| crystal | symmetry | method | formation energy [eV per atom] | experiment |
|---|---|---|---|---|
| orthoferrosilite (ferrous metasilicate) | - | r2SCAN+rVV10 | -2.35 | formation enthalpy = -2390.4 kJ/mol for Fe2Si2O6, or -2.4775 eV/atom (ferrosilite, 298 K) |
| NbNi3 | Pmmn | vdW-DF2 | -0.30 | formation enthalpy = -130 kJ/mol (give or take 0.049, by calorimetry) |
| monoclinic Li2SO4·H2O | P21 | BLYP | -1.62 | formation enthalpy = -1730 kJ/mol for Li2SO4(H2O) (monoclinic, 298 K) |
| zircon-type cerium vanadate | - | HSEsol | -3.21 | - |